Pt3S2Se4 (C2/m) | PBEsol (remark: doubtful) | electronic density of states near the Fermi level (within about 0.4 eV) 0.223 states/eV per atom
Mg3CdZn2Se6 (P3m1) | HSE06@PBE | calculated largest eigenvalue gap in the neighborhood of the Fermi level 2.168 eV | calculated electronic gap between occupied and empty levels 2.168 eV
Sn₃MgO₄ (Pmm2, No. 25) | PBE+D3(BJ) | electron effective mass 0.41 m0
GaLiCl₄ (C2/m, No. 12), isolated sheet, 3L | HSE06@PBE | EA 4.17 eV
AlNi₂As (Pmc2₁, No. 26) | MACE-MPA-0 (machine-learned potential) | lowest optical phonon frequency at Γ (imaginary shown as negative) 105.0 cm⁻¹
(101)-oriented InTe surface (I4/mcm, No. 140), t_film = 10.8 Å | PBEsol | mean distance to the closest neighbouring atom 2.884 Å | distance between the top and bottom atomic planes of the slab 9.001 Å | shortest nearest-neighbor distance 2.675 Å
(100)-oriented CoVSi surface (Pnma, No. 62), t_film = 11.8 Å | WC | electronic density of states near the Fermi level (within about 0.2 eV) 0.731 states/eV per atom
(001)-oriented Fe surface (Fm-3m, No. 225), t_film = 10.2 Å | PBE (remark: doubtful: it includes the strain energy of another functional's geometry) | surface energy 2.03 J m-2; vs lab value: Fe (phase not stated): mean surface energy 1.95 J/m² (solid-vapor surface)
GaAl4As5 (Imm2), (100) surface, 8.0 Å film | PBE | calculated Eg 1.13 eV
VNbC (P3m1, No. 156), neutral Nb vacancy, 27-atom simulation cell, with respect to the elemental phases | PET-MAD-S 1.6 (machine-learned potential) | formation enthalpy 4.04 eV
ZrTiGe2 (P-6m2), (11-20) surface, 7.9 Å film | LDA | electronic density of states near the Fermi level (within about 0.2 eV) 0.659 states/eV per atom
Sn₂Au₇RbCs₃ (R3m, No. 160) | PET-OMat-S (machine-learned potential) | G_Hill 11.01 GPa | VRH-averaged elastic modulus E 29.64 GPa | Γ-point frequency of the computational cell's topmost phonon branch 163.7 cm⁻¹ | mixing energy relative to Cs₄Au₇Sn₂ and Rb₄Au₇Sn₂ in the R-3m structure 1.318 meV atom⁻¹ | Poisson's ratio (Voigt–Reuss–Hill average) 0.346 | longitudinal acoustic velocity (polycrystalline average) 2.388 km s⁻¹
ordered WSe₁.₅Te₀.₅ (Pmn2₁, No. 31), isolated sheet, 2L | rev-vdW-DF2 (remark: doubtful) | EA 3.60 eV
W₃Ta₃N₄ (P4mm, No. 99), O incorporated on the N sublattice (site 4 of 4), dopant: O, 25% | LDA | electronic density of states near the Fermi level (within about 0.4 eV) 0.340 states/eV per atom
(110)-oriented LaNaO₂ surface (I4₁/amd, No. 141), t_film = 10.2 Å | PBE | surface energy 1.13 J m-2
InAgRb₂BrCl₅ (I4mm, No. 107) | PBEsol | density 3.844 g/cm³ | mean distance to the closest neighbouring atom 2.772 Å | lattice parameter a 7.290 Å | lattice constant c 10.58 Å | mean interatomic distance between bromine and its 2 nearest neighbouring atoms 2.713 Å | mean interatomic distance between chlorine and its 2 nearest neighbouring atoms 2.579 Å
CuSrSb (P6₃/mmc, No. 194) | r²SCAN | lattice parameter a 4.513 Å | lattice constant c 8.897 Å; vs lab value: a = 4.52, c = 8.81 Å (single crystal, single-crystal X-ray photographs)
rutile SnO₂, neutral Sn vacancy, supercell size: 24 atoms | PBEsol | mean outward displacement of first-shell atoms from the defect site 0.085 Å | maximum host-atom displacement 0.099 Å
(100)-oriented Al₃Li surface (I4/mmm, No. 139), t_film = 10.1 Å | PET-MAD-S 1.6 (machine-learned potential) | surface energy 0.99 J m-2
SnSiGe₄C₆ (Cm, No. 8) | SCAN (remark: doubtful: it includes the strain energy of another functional's geometry) | ΔEf 0.40 eV atom⁻¹
ordered Ge₀.₂₅Si₀.₇₅O₂ (C2, No. 5), neutral Si vacancy (site 1 of 2), supercell size: 24 atoms | HSE06@PBE | calculated largest eigenvalue gap in the neighborhood of the Fermi level 2.714 eV | calculated electronic gap between occupied and empty levels 2.056 eV | total spin magnetic moment of the cell 4 Bohr magnetons | highest spin moment of any atom 0.560 Bohr magnetons
TiZr₂N₃ (I4/mmm, No. 139) | PET-OMAD-S (machine-learned potential) | ΔEf -1.92 eV atom⁻¹
Ga6N5P (P3m1), O substituting for N (site 2 of 5), 1 in 15 | vdW-DF-C09 | electronic density of states near the Fermi level (within about 0.4 eV) 0.095 states/eV per atom
Cd₃SSe₂ (Cm, No. 8), neutral Cd vacancy (site 5 of 6), supercell size: 24 atoms | LDA (remark: doubtful: the moment doesn't fit the electron count, so bands are partly filled on this k-mesh) | total spin magnetic moment of the cell 0.555 Bohr magnetons | highest spin moment of any atom 0.190 Bohr magnetons
Ga₃B₂As₅ (Cm, No. 8), neutral B interstitial, 30-atom simulation cell, with respect to the elemental phases | LDA (remark: doubtful: it includes the strain energy of another functional's geometry) | formation enthalpy 2.46 eV
NbSi3C4 (P3m1), neutral Si vacancy (site 3 of 3), 32-atom cell, from the pure elements | PET-MAD-S 1.6 (machine-learned potential) | formation enthalpy 6.93 eV
(010)-oriented cotunnite SrF₂ surface, t_film = 3.8 Å | LDA (remark: doubtful: it includes the strain energy of another functional's geometry) | surface energy 0.66 J m-2; vs lab value: SrF2 (fluorite, Fm-3m): surface energy 0.356 J/m² (controlled cleavage)
ordered InSe₀.₅S₀.₅ (P6₃mc, No. 186) | optB88-vdW | calculated Eg 0.57 eV
MnP-type PtGe (Pnma) | PBE | electronic density of states near the Fermi level (within about 0.2 eV) 0.240 states/eV per atom
Ti₃TaSi₃Ge (Pmm2, No. 25), -1.2% biaxial strain in the (001) plane, indexed on the ordered cell | PBE | electronic density of states near the Fermi level (within about 0.4 eV) 0.588 states/eV per atom
(11-20)-oriented CoRh surface (R-3m, No. 166), t_film = 5.2 Å | PBEsol | electronic density of states near the Fermi level (within about 0.2 eV) 1.305 states/eV per atom | spin polarisation of the electronic states near the Fermi level -34.47 % | highest spin moment of any atom 2.075 Bohr magnetons
ordered Rb₁.₅K₀.₅HF (I4/mmm, No. 139), neutral Rb vacancy (next to 4 F and 2 H), supercell size: 32 atoms | PBEsol (remark: doubtful: the moment doesn't fit the electron count, so bands are partly filled on this k-mesh) | total spin magnetic moment of the cell 0.598 Bohr magnetons | highest spin moment of any atom 0.141 Bohr magnetons